## Sr4Co2Fe2O11 in R-3m
DFT (r2SCAN) results
mean atomic volume: 13.0 Å3/atom

## K2LiFeH6 in Fm-3m
DFT (r2SCAN) results
mean atomic volume: 11.4 Å3/atom

## CsMnBr3 in P6_3/mmc
r2SCAN+rVV10 results
mean atomic volume: 31.6 Å3/atom
experimental value: volume 32.76 Å³/atom (diffraction)

## Mn2Co3Sb in P-3m1
DFT (r2SCAN) results
mean atomic volume: 12.7 Å3/atom